Computed values

PET-OMAD-S+D3(BJ) (machine-learned potential) run on C₁₀H₁₆O₅ in P1, no. 1, at 2 GPa finished: atomic volume = 7 Å3/atom [experiment: C10H16O5 (P1) at ambient pressure: volume = 8.60 Å³/atom (200 K, diffraction)]
SevenNet-0 (machine-learned potential) run on CaLaFe₄Pb₄ in P4/mmm, no. 123 (remark: without LO-TO splitting) finished: highest-frequency Γ mode without LO–TO splitting = 221 cm^-1
r2SCAN+D3(BJ) run on zirconium disulphide in P6₃mc, no. 186, on the lattice of ZrSe2 finished: nearest-neighbor distance averaged over all atoms = 2.593 angstrom, S-site bond length averaged over the 3 nearest neighbours = 2.593 angstrom
PBEsol run on AgZnTaO₄ in I4̄, no. 82 finished: effective mass of electrons = 0.51 m0
GLLB-SC run on strontium dioxide in C2/c, no. 15 (remark: doubtful: the differences between the cells may be largely numerical noise or rounding) finished: effective mass of electrons = 1.35 m0
rev-vdW-DF2 run on elemental selenium in C222₁, no. 20 finished: atomic volume = 28 Å3/atom [experiment: Se (P21/c): volume = 29.81 Å³/atom (299 K, diffraction)]
r²SCAN run on Ga₃Al₅N₇P in P3m1, no. 156 finished: atomic volume = 12 Å3/atom
r²SCAN run on cubic trisilicon tetranitride, +1.5% biaxial strain in the (111) plane finished: median ħω of optical transitions = 10.78 eV, energy difference ΔE with respect to the unstrained lattice = 9.365 meV/atom, mean in-plane stress (negative in compression) = 12.18 GPa
SevenNet-0 (machine-learned potential) run on Ta₂Hf₅ in C2/m, no. 12 (remark: without LO-TO splitting) finished: highest-frequency Γ mode without LO–TO splitting = 104 cm^-1
BEEF-vdW run on r-boron nitride (remark: doubtful: it relaxed to a cell whose proportions differ from the given one's by over 8%) finished: effective mass of electrons = 0.60 m0
PBEsol+D3(BJ) run on BeCdGeO₄ in I4̄, no. 82 finished: effective mass of electrons = 0.32 m0
PET-OMat-S (machine-learned potential) run on Ag2CdSiS3Te in Pm finished: atomic volume = 25 Å3/atom
rev-vdW-DF2 run on ZrSnPt₂Se₈ in P1, no. 1 (remark: doubtful: the gap is so narrow that the bands may be inverted) finished: effective mass of electrons = 0.65 m0
r²SCAN run on Pt3Ag7 in C2/m finished: minimum distance from Pt to its nearest neighbors = 2.811 angstrom, longest Pt–X distance (X = first-shell neighbor) = 2.886 angstrom
MACE-MPA-0 (machine-learned potential) run on BaMgCu5P2 in P4/mmm finished: atomic volume = 17 Å3/atom
r²SCAN run on AgCuZnSiS₄ in I4̄, no. 82 finished: effective mass of electrons = 0.23 m0